In experiments on Y3Sc2Al3O12 (Ia-3d), the band gap is 6.0 eV (garnet, 298 K). Within G0W0 from r2SCAN, Y3Sc2Al3O12 in Ia-3d (on the r2SCAN structure) is found to have a calculated direct band gap of 7.04 eV. Experiment gives La5Si3 (I4/mcm) a volume of 28.05 Å³/atom (diffraction). Within r2SCAN0, La5Si3 in I4/mcm is found to have a volume per atom of 28.4 Å^3/atom.